Calculated properties

- La3ScO6 (Pm): r2SCAN theoretical direct gap E_g,dir 4.199 eV
- ZrTaWC3 (P-3m1, No. 164), P-3m1 configuration, 0% heteroatomic pairs: PET-MAD-S 1.6 (machine-learned potential) formation energy -0.55 eV per atom
- Ca6BiSiN2 (Fm-3m, No. 225): PET-OMat-S (machine-learned potential) (remark: without LO-TO splitting) top zone-centre optical mode 392 cm⁻¹
- Sn5Si3 (P1), -0.8% biaxial strain in the (001) plane: SevenNet-0 (machine-learned potential) average volume per atom 27.2 A^3/atom
- AlBNP (P-6m2, No. 187): PBE+D3(BJ) (remark: doubtful) lowest zone-center optical phonon frequency (negative if imaginary) 50.82 cm⁻¹
- ordered CdS0.5Se0.5 (P3m1, No. 156): WC hole effective mass (harmonic mean over directions) 0.230 mₑ
- CdZnSnGeO6 (R3, No. 146): SevenNet-l3i5 (machine-learned potential) C44 20.62 GPa, isotropic Poisson ratio (VRH) 0.372, isotropic aggregate V_P 5.512 km s⁻¹, transverse acoustic velocity v_T in polycrystalline form 2.489 km s⁻¹, Debye temperature from elastic constants 365.9 K
- Sn2SSe3 (C2): PBEsol formation energy -0.28 eV per atom
- gallium(III) phosphide (GaP) (P6_3/mmc, No. 194): PET-MAD-S 1.6 (machine-learned potential) formation energy 0.01 eV per atom; vs measured: GaP (F-43m): formation enthalpy -103.2 kJ/mol (298 K, tin solution calorimetry)
- ScLuAl2O6 (P-3m1, No. 164): rSCAN (remark: doubtful) effective mass of electrons 0.43 mₑ
- GeSb2Se2Te2, nanosheet, biaxial strain ε_∥ = -1.5%: HSE06@PBE theoretical E_g 0.83 eV
- zinc blende germanium carbide: PET-MAD-S 1.6+D3(BJ) (machine-learned potential) Vickers hardness (empirical model) 23.05 GPa, isotropic aggregate V_P 8.069 km s⁻¹, transverse acoustic velocity v_T in polycrystalline form 5.064 km s⁻¹, Debye temperature from elastic constants 729.0 K
- LuAuGe (P63mc): r2SCAN average volume per atom 20.0 A^3/atom; vs measured: volume 19.68 Å³/atom (diffraction)
- GeBiSbTe4 (I-4m2): MACE-MPA-0 (machine-learned potential) lowest zone-center optical phonon frequency (negative if imaginary) -93.24 cm⁻¹
- TiSiC2 (P3m1, No. 156), +0.8% (0001) biaxial strain: PBEsol theoretical direct gap E_g,dir 0.751 eV
- Mo3Ru3P2 (Pm, No. 6), external pressure of 6 GPa: PBEsol (remark: doubtful) lattice constant c 7.498 Å
- TiAs (P63/mmc): PBE D(E) averaged from about 0.2 eV below to about 0.2 eV above E_F 0.469 states/eV per atom
- MnFePt2 (Pmmm, No. 47): MACE-MPA-0 (machine-learned potential) modulus of rigidity (Hill average) 71.32 GPa, E_Hill 190.6 GPa, isotropic Poisson ratio (VRH) 0.336, isotropic aggregate V_P 4.480 km s⁻¹, transverse acoustic velocity v_T in polycrystalline form 2.224 km s⁻¹, Debye temperature from elastic constants 305.3 K
- Sr3Ti2SnO9 (P4/mmm), +2.4% uniaxial strain along [100], other dimensions held: PBE ΔE vs. the undeformed cell 5.898 meV atom⁻¹, uniaxial stress σ (positive in tension) 6.247 GPa
- ordered Al1.5Ga0.5O3 (R-3, No. 148), R-3 configuration, 29% heteroatomic pairs: MACE-MPA-0 (machine-learned potential) energy relative to the R3 ordering 2.713 meV atom⁻¹
- MoW2O9 (Cmmm), -1.5% uniaxial strain along [001]: r2SCAN ΔE vs. the undeformed cell 6.450 meV atom⁻¹, uniaxial stress σ (positive in tension) -9.459 GPa
- ordered Sn0.5Si0.5O2 (P2_1, No. 4), +3.6% [100] uniaxial strain, lateral dimensions fixed: PBEsol effective mass of electrons 0.54 mₑ
- Sr2TiNbO6 (P4/mmm, No. 123), -3% equibiaxial strain in (001), other strain components zero: RPBE (remark: doubtful: the k-mesh, or the interpolation on it, may be too coarse) D(E) averaged from about 0.2 eV below to about 0.2 eV above E_F 0.191 states/eV per atom
- Sn3SSe2 (P-3m1, No. 164), cell parameters taken from Pb3SSe2: PBEsol (remark: doubtful) modulus of rigidity (Hill average) 28.24 GPa, E_Hill 68.86 GPa, C11 76.36 GPa, C12 19.31 GPa, C13 27.42 GPa, C33 66.93 GPa
- AuCu3-type YIn3 (Pm-3m, No. 221): LDA (remark: doubtful) mean Fermi speed 6.479 10⁵ m/s
- Ag11CuSn4 (Fmm2, No. 42), +1.5% (010) biaxial strain: r2SCAN D(E) averaged from about 0.4 eV below to about 0.4 eV above E_F 0.248 states/eV per atom, ΔE vs. the undeformed cell 3.154 meV atom⁻¹, direction-averaged in-plane stress σ_ip (positive for tension) 1.842 GPa
- cubic pyrochlore yttrium digermanate, +2.4% uniaxial deformation along [111]: r2SCAN theoretical direct gap E_g,dir 4.067 eV
- HfGeSi2O8 (P2221): r2SCAN hole effective mass (harmonic mean over directions) 1.936 mₑ, energy relative to the C222 ordering -35.35 meV atom⁻¹
- Pb2ZrTiO6 (Pmm2), started as Pm: r2SCAN formation energy -2.62 eV per atom
- Ru3Rh (Pm-3m, No. 221), +2% (110) biaxial strain: PBE lowest zone-center optical phonon frequency (negative if imaginary) 67.55 cm⁻¹
- HfSnP2I2 (Pm): rev-vdW-DF2 average volume per atom 29.9 A^3/atom
- hafnium orthosilicate (HfSiO4) (P-3m1, No. 164), external pressure of 2 GPa: PBE relative volume change -2.018 %